Calculated properties

- Pd$_{3}$Cu$_{2}$(101) surface [P4/mmm], 10.8 Å thick: HSE06 workfunction 4.78 eV
- MgGa [P-6m2]: HSE12 calculated energy band gap 0.00 eV
- Y$_{3}$NbFe$_{8}$ [Cm]: r²SCAN+rVV10 DOS near E$_{F}$ (about ±0.4 eV) 0.574 states/eV per atom, spin polarization near the Fermi level -27.87 %, highest spin moment of any atom 2.563 Bohr magnetons
- Au$_{9}$Sn(100) surface [C2/m], 18.6 Å thick: r²SCAN workfunction 5.07 eV
- FrNbF6 [R-3]: r²SCAN (remark: doubtful) hole effective mass m$_{h}$* harmonically averaged over directions 6.117 m_e
- YAuGa$_{6}$ [P4/mmm], neutral Y-on-Ga antisite defect (next to 5 Ga), 32-atom supercell: r²SCAN DOS near E$_{F}$ (about ±0.4 eV) 0.295 states/eV per atom
- orthorhombic perovskite YScO$_{3}$: r²SCAN a-axis lattice constant 5.713 angstrom, cell parameter along the b axis 7.911 angstrom, cell length c 5.421 angstrom
- V$_{5}$GaGe$_{2}$ [C2/c], neutral Ge-on-vanadium antisite defect (6-fold site), 32-site supercell, all Δμ = 0 relative to the elemental phases: GGA-PBEsol E$_{f}$ 1.60 eV
- RbHS [Cmcm], neutral S self-interstitial, 24-site supercell, all Δμ = 0 relative to the elemental phases: optB88-vdW (remark: doubtful: it includes the strain energy of another functional's geometry) E$_{f}$ 0.19 eV
- BaScAuSe$_{3}$ [P2$_{1}$/m]: PET-MAD-S 1.6 (machine-learned potential) cell volume per atom 26.0 Å3/atom
- Pd$_{2}$CuSn [P4/mmm], neutral Pd vacancy (next to 4 Cu, 4 Pd and 4 Sn), 32-atom supercell: GGA-PBEsol DOS near E$_{F}$ (about ±0.4 eV) 0.464 states/eV per atom
- AgCu$_{2}$Al [Pm], Au substituting for Ag (next to 2 Ag, 5 Al and 5 Cu), dopant: Au, 12.5%: WC DOS near E$_{F}$ (about ±0.4 eV) 0.278 states/eV per atom
- CaCu$_{2}$Al(11-20) surface [R3m], 10.4 Å thick: HSE12s DOS near E$_{F}$ (about ±0.2 eV) 0.433 states/eV per atom
- Fe$_{5}$Si$_{3}$ [Im-3m]: MACE-MPA-0 (machine-learned potential) cell volume per atom 10.6 Å3/atom [observed: Fe5Si3 (P63/mcm): volume 11.58 Å³/atom (diffraction)]
- face-centered cubic Ac: r²SCAN a-axis lattice constant 5.693 angstrom, mass per unit volume 8.173 g/cc, mean nearest-neighbour (NN) spacing 4.026 angstrom, average nearest-neighbor distance around Ac (CN = 12) 4.026 angstrom [observed: Ac (fcc, Fm-3m): density 10.07 g/cm³ (298 K, X-ray)]
- K2LiAg3V2O8 [P-4]: HSE06 mass per unit volume 4.359 g/cc, mean nearest-neighbour (NN) spacing 1.978 angstrom, a-axis lattice constant 5.555 angstrom, cell length c 7.883 angstrom, average nearest-neighbor distance around Ag (CN = 4) 2.341 angstrom, average nearest-neighbor distance around Li (CN = 4) 2.070 angstrom